Task: estimate the r²SCAN+D4 result for AsBr₅F₃Sb (No. 1).
Answer: atomic volume 29 Å3/atom

Experimentally, B2O3 (P3121) has a volume of 9.05 Å³/atom (diffraction).
Task: estimate the PBE result for B2O3 (C2) (no spin).
Answer: atomic volume 29 Å3/atom

Q: What does r²SCAN+rVV10 give for KZn4As3 (R3m)?
A: The atomic volume is 22 Å3/atom.

Q: What does r2SCAN give for CoLaSi (No. 129)?
A: The atomic volume is 20 Å3/atom.

Experiment gives B2Ir2Sr (Fddd) a volume of 15.19 Å³/atom (diffraction).
Task: estimate the PBE result for B₂Ir₂Sr (No. 70).
Answer: atomic volume 15 Å3/atom

Task: estimate the r2SCAN result for ReScTi (No. 107).
Answer: atomic volume 18 Å3/atom

Q: What does r²SCAN+U give for Fe₂O₄RbTl (No. 148)?
A: The atomic volume is 17 Å3/atom.

As measured, P3N5 (Imm2) has a volume of 9.25 Å³/atom (diffraction).
Task: estimate the PBE result for δ-triphosphorus pentanitride.
Answer: atomic volume 8 Å3/atom

Task: estimate the r²SCAN+rVV10 result for Cl₉Cs₃Zr₂ (No. 194).
Answer: atomic volume 30 Å3/atom

Task: estimate the PBE result for K₂P₂Pt (No. 63).
Answer: atomic volume 28 Å3/atom

Q: What does HSE06 give for O₁₆S₂Ti₅ (No. 23)?
A: The atomic volume is 17 Å3/atom.

Q: What does r²SCAN+rVV10 give for Cl₆GdRb₃ (No. 14)?
A: The atomic volume is 33 Å3/atom.

Q: What does r2SCAN give for ordered Ba₀.₅Ca₀.₅Bi (No. 44)?
A: The atomic volume is 40 Å3/atom.

Q: What does PBE give for GeTa₃Te₆ (No. 36)?
A: The atomic volume is 29 Å3/atom.

Task: estimate the r2SCAN result for Hf2N (P-3m1).
Answer: atomic volume 16 Å3/atom

Task: estimate the PBE result for CsGaSe₂ (No. 15).
Answer: atomic volume 37 Å3/atom

Task: estimate the r2SCAN result for BaFe₃O₇Y (No. 149).
Answer: atomic volume 14 Å3/atom

Task: estimate the r²SCAN+U+rVV10 result for Cl₃FeOZn (No. 115).
Answer: atomic volume 22 Å3/atom

Task: estimate the r²SCAN+rVV10 result for Na₂PdSe₂ (No. 14).
Answer: atomic volume 20 Å3/atom

Task: estimate the r2SCAN result for AsSeTh (No. 129).
Answer: atomic volume 24 Å3/atom

Task: estimate the r²SCAN+U result for Ag₃Co₂F₇ (No. 12).
Answer: atomic volume 13 Å3/atom

Task: estimate the r²SCAN+U result for Co₄La₄O₁₁ (No. 6).
Answer: atomic volume 13 Å3/atom

When BaAl4S7 (Pmn21) is measured, the volume is 22.61 Å³/atom (293 K, diffraction).
Task: estimate the r²SCANh result for BaAl4S7 (Fmm2).
Answer: atomic volume 23 Å3/atom

Task: estimate the PBE result for Li₂Mg₂Te₃ (No. 71).
Answer: atomic volume 29 Å3/atom